First-principles data

β-WP2, -1% strain applied along the [010] axis / PET-MAD-S 1.6 (machine-learned potential) / atomic volume: 14.7 A^3/atom [experiment: unstrained WP2 (Cmc21): volume = 14.64 Å³/atom (diffraction)]
hexagonal SiGe [P63/mmc] / PBE+SOC / atomic volume: 18.4 A^3/atom
orthorhombic AuCuSn8 [C222], (100) biaxial strain, ε = -1.2% / GGA-PBE / atomic volume: 25.1 A^3/atom
cubic CuCo2S4 [Fd-3m], 2.5 GPa / CHGNet 0.3.0 (machine-learned potential) / atomic volume: 14.9 A^3/atom [experiment: CuCo2S4 (Fd-3m) at ambient pressure: volume = 15.14 Å³/atom (diffraction)]
hexagonal TaSe2 [P63/mmc] / optB88-vdW / atomic volume: 23.0 A^3/atom [experiment: volume = 21.58 Å³/atom (diffraction)]
trigonal Ni2CuSn [P3m1], (0001) biaxial strain, ε = -3% / GGA-PBE / atomic volume: 13.0 A^3/atom [experiment: unstrained Ni2CuSn (Fm-3m): volume = 13.05 Å³/atom (diffraction)]
Ti3VO6 [Pm] / GGA-PBEsol / atomic volume: 10.4 A^3/atom
Ag2TaNbO6 [R3], at 6 GPa / GGA-PBEsol / atomic volume: 11.6 A^3/atom
TaWSi4 [C2/m] / CHGNet 0.3.0 (machine-learned potential) / atomic volume: 14.2 A^3/atom
hexagonal Ga2AlN3 [P63mc] / PET-OMat-S (machine-learned potential) / atomic volume: 11.4 A^3/atom
orthorhombic SnGeSi2O8 [Cmmm], (001) biaxial strain, ε = +1.6% / rigid-ion Morse (force field) / atomic volume: 9.7 A^3/atom
trigonal Pb3Ge2Sn [P3m1] / GGA-PBE / atomic volume: 35.2 A^3/atom
HfZrO4 [Cmmm] / SevenNet-0 (machine-learned potential) / atomic volume: 13.0 A^3/atom
monoclinic TiTaVSi6 [P2], (001) biaxial strain, ε = -3% / MACE-MPA-0 (machine-learned potential) / atomic volume: 13.2 A^3/atom
Hf2ZrGeO8 [P2/m], -1% biaxial strain in the (001) plane / MACE-MPA-0 (machine-learned potential) / atomic volume: 12.0 A^3/atom
Cr3CuN [Pm-3m] / PET-OMat-S (machine-learned potential) / atomic volume: 10.8 A^3/atom
SnCdSe2 [P4/mmm], +2.4% uniaxial strain along [001] / GGA-PBE / atomic volume: 26.0 A^3/atom
orthorhombic MnFe2Co4Ni5 [Pmmm], 12 GPa / r2SCAN+rVV10 (remark: doubtful) / atomic volume: 10.3 A^3/atom
trigonal GeSnC [P3m1] / MACE-MPA-0 (machine-learned potential) / atomic volume: 18.4 A^3/atom
PtPdSe4 [P21/c], +2% uniaxial strain along [010] / rev-vdW-DF2 / atomic volume: 22.6 A^3/atom
B1 LaAs, 2 GPa / GGA-PBEsol / atomic volume: 27.8 A^3/atom [experiment: LaAs (Fm-3m) at ambient pressure: volume = 28.72 Å³/atom (diffraction)]
willemite-II Si3N4, +2% strain applied along the [001] axis / GFN1-xTB (tight binding) / atomic volume: 10.5 A^3/atom [experiment: unstrained Si3N4 (P63/m): volume = 10.40 Å³/atom (295 K, diffraction)]
monoclinic Hf4AuAgAl6 [C2/m], (001) biaxial strain, ε = -2% / MACE-MPA-0 (machine-learned potential) / atomic volume: 17.2 A^3/atom
rhombohedral BiSbSe2Te [R3m] / SevenNet-l3i5+D3(BJ) (machine-learned potential) / atomic volume: 28.8 A^3/atom
fluorite-type SiO2 [Fm-3m] / DFT-LDA / atomic volume: 7.7 A^3/atom [experiment: SiO2 (P3221): volume = 12.55 Å³/atom (diffraction)]
orthorhombic CoPt3Cu3 [Imm2], (001) biaxial strain, ε = +2.25% / EAM (force field) / atomic volume: 13.3 A^3/atom
trigonal TaNbSeSTe2 [P3m1], 8 GPa / r2SCAN+D3(BJ) / atomic volume: 21.1 A^3/atom
trigonal In2Ga2SSe3 [P3m1] / SevenNet-0+D3(BJ) (machine-learned potential) / atomic volume: 26.4 A^3/atom
rhombohedral GaSnO2 [R-3m], 7.5 GPa / r2SCAN meta-GGA / atomic volume: 12.2 A^3/atom
rhombohedral Y2Sc2Al3N7 [R-3m], (0001) biaxial strain, ε = +2.4% / GGA-PBE / atomic volume: 11.5 A^3/atom
4H-ZnS, (0001) biaxial strain, ε = +3.6% / GGA-PBEsol / atomic volume: 20.2 A^3/atom [experiment: unstrained ZnS (4-layer polytype, P63mc): volume = 19.81 Å³/atom (diffraction)]
TaMoC2 [R-3m] / PET-OMat-S (machine-learned potential) / atomic volume: 10.8 A^3/atom